Computed values

When Ba4CuAuSi6 [Fmm2] is calculated with DFT-r2SCAN, the bulk modulus B_0 is 60 GPa.

When PdNiSn [P4/nmm] is calculated with SOGGA, the ΔH_f is -0.4 eV atom⁻¹.

We ran DFT-r2SCAN on Sr4MgZnSb4 [Cm] (-0.75% biaxial strain in the (001) plane) and found that its first-shell Sb bond distance (max.) is 3.441 angstrom and its strain along the (001) plane normal is 0.887 %.

We ran PBE0-1/3 on In3AlGaPAs4 [C2] (-3% biaxial strain in the (100) plane) (remark: doubtful: the cell may not be fully relaxed) and found that its calculated smallest valence-to-conduction band gap at the same k-point is 2.280 eV.

We ran r2SCAN+D3(BJ) on TaNb2WC4 [R-3m] (R-3m order with 20% unlike pairs) and found that its V/N is 11 Å^3/atom.

We ran PET-OMat-S (machine-learned potential) on Mg2LaNi [Cmcm] and found that its ΔH_f is -0.2 eV atom⁻¹.

We ran PET-OMat-S (machine-learned potential) on Ba2Pt3CuSn4 [P-4m2] and found that its ΔH_f is -0.7 eV atom⁻¹.

We ran r2SCAN+D3(BJ) on C12H9NOS2 [P21/c] (at 1 GPa) (remark: doubtful: the cell isn't fully relaxed) and found that its electron effective mass m* is 3.93 m0.

Experiment gives unstrained InSe (P63/mmc) a band gap of 1.27 eV (300 K, optical absorption). When beta-InSe [P63/mmc] (+1% biaxial strain in the (0001) plane) is calculated with PBEsol0, the calculated smallest valence-to-conduction band gap at the same k-point is 1.450 eV.

We ran TASK on W2C [P-31m] and found that its density of states N(E) averaged over approximately E_F ± 0.2 eV is 0.521 states/eV per atom.

We ran MACE-MPA-0+D3(BJ) (machine-learned potential) on Zn4SSe2Te [P-4m2] and found that its single-crystal elastic constant C44 is 31.46 GPa, its VRH Poisson's ratio is 0.337, its aggregate compressional wave velocity V_P is 4.169 km s⁻¹, its S-wave velocity of the polycrystalline material is 2.066 km s⁻¹ and its θ_D^el is 241.9 K.

When Re2S3Se [R3m] is calculated with r2SCAN+D3(BJ), the calculated E_gap is 0.0 eV.